Task: estimate the r2SCAN+D3(BJ) result for Na2PtIBr5 (P1) (remark: doubtful).
Answer: hole mass (harmonic mean over directions) 3.567 m_e

Experimentally, GaN (P63mc) has a volume of 11.52 Å³/atom (diffraction).
Q: What does r²SCAN give for rocksalt gallium mononitride?
A: The volume is 9.4 Å³/atom.

Task: estimate the HSE06 result for SrAuCuSi2 (I-4m2) (remark: without LO-TO splitting).
Answer: highest zone-center phonon frequency 368 cm-1

Task: estimate the PBEsol result for TlNa2CuO2 (I4mm).
Answer: density 5.956 g/cm³, mean distance to the nearest neighbour 2.152 Å, lattice constant a 4.151 Å, lattice constant c 11.20 Å and mean distance from the Tl site to its 13 nearest neighbours 3.285 Å